Simulation summary

## ordered Ta0.75Nb0.25C (space group No. 12), +3% biaxial strain in the (001) plane
DFT-LDA results
V/N: 11.2 A^3/atom

## rock-salt GeS
DFT-LDA results
V/N: 18.6 A^3/atom
measured: GeS (Pnma): volume 20.48 Å³/atom (diffraction)

## LaNb2O8Sc (space group No. 82)
GGA-PBE results
V/N: 12.7 A^3/atom

## Ag3In3Li2 (space group No. 8), +3% biaxial strain in the (001) plane
PBE+D3(BJ) results
V/N: 19.0 A^3/atom

## CeGa2Pd2 (space group No. 129), +0.75% biaxial strain in the (110) plane
PET-OMat-S (machine-learned potential) results
V/N: 19.4 A^3/atom

## cubic AlP, -4.5% uniaxial strain along [110]
RPBE results
V/N: 20.7 A^3/atom

## BInP2 (space group No. 156), +3% uniaxial strain along [0001]
MACE-MPA-0 (machine-learned potential) results
V/N: 18.1 A^3/atom

## F6NaTlZn2 (space group No. 25), at 7.5 GPa
SevenNet-0 (machine-learned potential) results
V/N: 12.9 A^3/atom

## FeCo (space group P-6m2)
GGA-PBEsol results
V/N: 9.8 A^3/atom
measured: FeCo (Pm-3m): volume 11.66 Å³/atom (diffraction)

## Bi (space group C2/m)
GGA-PBE results
V/N: 34.0 A^3/atom
measured: Bi (R-3m): volume 35.39 Å³/atom (diffraction)

## ordered Sc0.5Ga0.5N (space group No. 166)
PET-MAD-S 1.6+D3(BJ) (machine-learned potential) results
V/N: 10.2 A^3/atom

## Te (space group Pm-3m), at 3 GPa
GGA-PBEsol results
V/N: 29.9 A^3/atom
measured: Te (P3221) at ambient pressure: volume 33.77 Å³/atom (diffraction)

## La3Os4Fe4B6 (space group Fmm2)
GGA-PBEsol results
V/N: 12.9 A^3/atom

## C3N4Nb5V2 (space group No. 44)
GGA-PBEsol results
V/N: 10.2 A^3/atom

## InNiSbZn (space group No. 156), +1% biaxial strain in the (0001) plane
SevenNet-l3i5 (machine-learned potential) results
V/N: 20.2 A^3/atom

## 3C-SiC (space group F-43m)
RPBE results
V/N: 10.7 A^3/atom
measured: volume 10.35 Å³/atom (diffraction)

## Cl2Mg (space group No. 136)
GGA-PBE results
V/N: 22.5 A^3/atom
measured: Cl2Mg (P-3m1): volume 22.68 Å³/atom (diffraction)

## O8Si3Ti (space group No. 71)
rigid-ion Morse (force field) results
V/N: 8.9 A^3/atom

## anti-CdI2-type OTi2 (space group No. 164), -1.5% biaxial strain in the (0001) plane
PET-OMAD-S (machine-learned potential) results
V/N: 11.7 A^3/atom

## BrCl5Cs2Tl2 (space group No. 107), -2.4% uniaxial strain along [100]
GGA-PBEsol results
V/N: 34.4 A^3/atom

## ZrMoCN (space group P3m1)
r²SCAN results
V/N: 11.7 A^3/atom

## Fe2NiPt (space group No. 139)
EAM (force field) results
V/N: 11.8 A^3/atom

## PtCd (space group R-3m)
CHGNet 0.3.0 (machine-learned potential) results
V/N: 17.7 A^3/atom

## GeSiS4 (space group I-4), +1.5% uniaxial strain along [001]
PBE+D3 results
V/N: 23.0 A^3/atom